Calculated properties

| crystal | symmetry | system | method | result | experiment |
|---|---|---|---|---|---|
| ordered TlIn0.5Ga0.5Te2 | C2/c | - | HSE | calculated band gap Eg 1.1 eV | TlIn0.5Ga0.5Te2 (alloy, I4/mcm): band gap = 0.85 eV (thermal gap from resistivity and Hall carrier density) |
| chalcopyrite BeSnAs2 | I-42d | - | AMSET without the carriers' screening of phonons (r²SCAN's bands fitted to HSE06's, with spin-orbit coupling) | relative contribution of polar optical phonons to hole scattering in the pure crystal at 600 K 91 %; AMSET peak σS² along the most favorable axis divided by σS² along the least favorable axis at equal p-type doping and 600 K 1.1; (S²σ)_max for hole doping along the highest-PF axis (AMSET, T = 600 K) 36.0 μW/(cm K²); electrical conductivity σ computed with AMSET for 10¹⁹ cm⁻³ hole doping at 600 K 145 S/cm; μh (p = 10¹⁹ cm⁻³, 600 K, AMSET) 91 cm²/Vs | - |
| rhombohedral AgBiSe2 | R-3m | - | r²SCAN+rVV10 | bulk modulus B0 66 GPa | - |
| Al28P21Si6 | P-4m2 | - | r²SCAN | bulk modulus B0 89 GPa | - |
| B3LaO6 | P63 | - | r²SCAN | cell volume per atom 9 Å^3/atom | B3LaO6 (C2/c): volume = 10.53 Å³/atom (diffraction) |
| Sb3Te5Y4 | P-42m | - | the Boltzmann equation for a metal (on r²SCAN's electron-phonon coupling, with PBEsol's spin-orbit correction) | electron mean free path λ at room temperature (r2SCAN, with any SOC correction) 14.0 nm; phonon-limited electrical resistivity at room temperature (r2SCAN, including any spin-orbit correction) 23.42 μΩ cm; electrical resistivity of a square nanowire 8 nm wide at room temperature (r2SCAN, with any SOC correction) 23.0 μΩ cm; electron Drude lifetime τD at room temperature from r2SCAN, with spin–orbit correction if any 12.1 fs; electrical resistivity anisotropy ratio (max/min) 40.94; electron-phonon resistivity at room temperature along the direction of highest conductivity 15.80 μΩ cm | - |
| Li2MoO4 | Fd-3m | (310) surface | GGA-PBEsol | surface formation energy 0.5 J m-2 | - |
| ZrNbMoO6(AsO4) | P42 | - | r²SCAN+rVV10 | net spin moment 0.0 μ_B/atom | - |
| BiGaSn | R3m | - | r²SCAN+rVV10 | D_calc 8.47 g/cm3; energy above the convex hull of competing phases 125 meV/atom; cohesive energy 2.89 eV/atom; DOS(EF) 0.44 per eV per atom | - |
| Ag4Mn3O8 | R32 | - | r²SCAN+U | highest magnetic moment on any atom 2.69 μ_B; spontaneous magnetization 0.58 T; energy by which FM order is favored over the best competing order 6 meV per magnetic atom | - |
| SbSeSn2 | R-3m | - | r²SCAN+rVV10, from the Fermi surface | directionally averaged Drude plasma energy 6.30 eV | - |
| Rb3NiO2(O2) | C2/m | - | r²SCAN+U | enthalpy of formation -1.2 eV/atom | - |
| Zn(OH)2·H2O | P1 | (010) surface | r²SCAN | surface formation energy 0.3 J m-2 | - |
| IK3O2 | P4/mmm | - | the Bethe-Salpeter equation for an X-ray absorption spectrum (on r²SCAN's bands) | BSE-calculated cross-section σ at the first peak of the oxygen K-edge NEXAFS spectrum 5.42 Mb | - |
| BaO12Ta8 | R-3 | - | r²SCAN, from the Fermi surface | directionally averaged Drude plasma energy 1.99 eV | - |
| InO3Sb | Pnma | - | r²SCANh | net spin moment 0.0 μ_B/atom | - |
| ordered In0.5Al0.5P | I-42d | - | r²SCAN+rVV10 | shear elastic modulus 42 GPa; Young's modulus (Y) 107 GPa | - |
| O6TaV3 | R3 | - | r²SCAN+U+rVV10 | enthalpy of formation -2.7 eV/atom | - |
| Cd2ZnAsI3 | Pm | - | derived from AMSET without the carriers' screening of phonons (r²SCAN's bands fitted to HSE06's, with spin-orbit coupling), and from the phonons' Boltzmann equation (r²SCAN+rVV10) | n-type zT_max at 600 K with κ_lat extrapolated from 300 K 0.37 | - |
| Tl3AsSe3 | R3m | - | r²SCAN+rVV10 | D_calc 7.63 g/cm3; cohesive energy 2.97 eV/atom | density = 7.83 g/cm³ |
| BeRu4SiTi2 | I41/amd | (101) surface | r²SCAN | vacuum work function 4.1 eV | - |
| ordered Ga0.25Al1.75Te3 | Pm | - | r²SCAN+rVV10 | shear elastic modulus 18 GPa; Young's modulus (Y) 46 GPa | - |
| FeWO4 | P2/c | - | Meep, on r²SCAN | extinction ratio of the wire-grid polariser at a wavelength of 193 nm 22.8 dB; TM transmittance of the wire-grid polarizer at 193 nm 30 % | - |
| B2HfTaW | P42/mnm | - | r²SCAN | net spin moment 0.0 μ_B/atom | - |
| S2SnTa | P-6m2 | - | Meep, on r²SCAN | extinction ratio of the wire-grid polariser at a wavelength of 248 nm 57.8 dB; TM transmittance of the wire-grid polarizer at 248 nm 41 % | - |
| Al3Ir2 | I4/mmm | - | vdW-DF-cx | net spin moment 0.0 μ_B/atom | - |
| Ac3BiFe4O12 | R3 | - | r²SCAN+U | highest magnetic moment on any atom 3.93 μ_B; spontaneous magnetization 0.00 T; energy by which FM order is favored over the best competing order -254 meV per magnetic atom | - |
| Na3O14V5 | P-1 | - | r²SCAN+rVV10 | shear elastic modulus 12 GPa; Young's modulus (Y) 33 GPa | - |
| In4MgN5 | I-4 | wavelength: 633, thickness: 10 | r²SCAN+rVV10, from the optical spectrum | ħω_p (Drude) 2.62 eV | - |
| CaMgCd2Te4 | Pmn21 | - | HSE | calculated direct band gap 2.36 eV; D_calc 4.47 g/cm3; energy above the convex hull of competing phases 79 meV/atom | - |
| CrHfO6Sb | P42nm | - | r²SCAN+U | phonon mean free path at 50% cumulative lattice thermal conductivity at room temperature (BTE, r2SCAN+U) 117.0 nm; four-phonon scattering fraction for heat-carrying modes at room temperature from the Boltzmann transport equation with r2SCAN+U 2.9 % | - |
| orthorhombic MgN2Si | - | (210) surface | r²SCAN | surface formation energy 2.2 J m-2 | - |